TlSe-type In0.5Ga0.5Te
functional: r²SCAN
lattice constant a: 8.539 Å
c: 6.785 Å
density: 5.904 g/cm^3
nearest-neighbor distance averaged over all atoms: 2.837 Å
min. internuclear distance: 2.652 Å

Ag2GeS3 (Cc), Pb atom occupying an Ag lattice site (site 1 of 2), substitution level 1/12
functional: N12
calculated widest DOS gap near the Fermi level E_F: 0.549 eV
calculated HOMO-LUMO gap: 0.000 eV
observed: Ag2GeS3 (Cmc21): optical gap = 2.04 eV (extrapolated as for an indirect gap, at an unstated temperature, by diffuse reflectance, on a polycrystalline sample)

CeCoSb2 (P4/nmm)
functional: r²SCAN
remark: doubtful
average DOS within approximately ±0.2 eV of the Fermi level: 0.866 states/eV per atom
degree of spin polarisation around E_F: -49.31 %
largest on-site spin moment: 1.350 μB

B2CaRh2 (Fddd), (010) facet, 4.6 Å thick film
functional: HSE
WF: 4.2 eV

AuCu3-type TbTl3, (111) facet, 5.4 Å thick film
functional: PET-OMat-S (machine-learned potential)
remark: not the ground state
surface energy γ: 0.6 J m⁻²

AlGaN4Zn3 (Cc)
functional: SevenNet-l3i5 (machine-learned potential)
B_0: 93 GPa

Cd3Hg2Se2Te3 (Cm), (010) surface, 9.0 Å film
functional: HSEsol
calculated energy gap: 1.7 eV

Cu2TeY2 (P-6m2)
functional: r²SCAN
average DOS within approximately ±0.4 eV of the Fermi level: 0.580 states/eV per atom

Nb2Ta9 (C2/m), (110) facet, 8.9 Å thick film
functional: GGA-PBEsol
average DOS within approximately ±0.2 eV of the Fermi level: 1.187 states/eV per atom

Al3Pt2 (P-3m1), Hg atom occupying an Al lattice site (6-fold site), substitution level 1/18
functional: GGA-PBEsol
average DOS within approximately ±0.4 eV of the Fermi level: 0.213 states/eV per atom

MgPd4Sn2 (R-3m), (0001) surface, 21.7 Å film
functional: HISS
WF: 4.4 eV

C6Hf2Nb3Ti (C2/m), (100) facet, 14.3 Å thick film
functional: r2SCAN+SOC
calculated energy gap: 0.0 eV

FeN4 (iron tetranitride) (P-1), C atom occupying a N lattice site (3-fold site), substitution level 1/28
functional: HSE
remark: doubtful: the cell isn't fully relaxed
average DOS within approximately ±0.4 eV of the Fermi level: 0.014 states/eV per atom
M_tot per cell: 1 μB
largest on-site spin moment: 1.061 μB

CsH3Mg (R-3m), Na atom occupying a Mg lattice site (site 1 of 2), with 16.7% sodium
functional: GGA-PBEsol
remark: doubtful
M_tot per cell: 0.261 μB
largest on-site spin moment: 0.014 μB

CdHg4Te8Zn3 (Cmm2), neutral Zn vacancy (site 1 of 2), 32-atom host supercell, chemical potentials taken from the elemental phases
functional: r2SCAN+D3(BJ)
remark: doubtful: it includes the strain energy of another functional's geometry
E_form: 2.2 eV

Li3As (lithium arsenide) (P63/mmc), neutral As vacancy, supercell size: 24 atoms, chemical potential limit: As-rich
functional: rev-vdW-DF2
remark: doubtful: it includes the strain energy of another functional's geometry
E_form: 3.7 eV

InPd4Sb3 (Imm2), (100) facet, 8.1 Å thick film
functional: rMS-RPBEl
average DOS within approximately ±0.2 eV of the Fermi level: 0.575 states/eV per atom

GeS2Se2Sn (P21/m), Si atom occupying a Sn lattice site, substitution level 1/4
functional: optB86b-vdW
remark: doubtful: it includes the strain energy of another functional's geometry
substitution energy E_sub: 0.0 eV

ordered Mg0.75Cd0.25O (Cmmm), In atom occupying a Cd lattice site, substitution level 1/4
functional: HSE
remark: doubtful: the cell isn't fully relaxed
calculated widest DOS gap near the Fermi level E_F: 3.552 eV
calculated HOMO-LUMO gap: 0.000 eV

Ca4Mg (I4/m), (110) facet, 13.6 Å thick film
functional: r2SCAN+rVV10
surface energy γ: 0.6 J m⁻²

AuTe4Y5 (I4/m), (001) facet, 9.1 Å thick film
functional: r²SCAN
surface energy γ: 0.6 J m⁻²

CrS4V2 (P-1)
functional: HISS
remark: doubtful: the cell isn't fully relaxed
average DOS within approximately ±0.4 eV of the Fermi level: 0.009 states/eV per atom
largest on-site spin moment: 3.032 μB

In3N6Sc2Y (Pmm2), C atom occupying a N lattice site (site 3 of 6), substitution level 1/12
functional: DFT-LDA
remark: doubtful: the moment doesn't fit the electron count, so bands are partly filled on this k-mesh
calculated widest DOS gap near the Fermi level E_F: 0.581 eV
calculated HOMO-LUMO gap: 0.000 eV

Zr5VRu4 (P4/mmm)
functional: SevenNet-0 (machine-learned potential)
remark: not the ground state
formation energy per atom: -0.5 eV/atom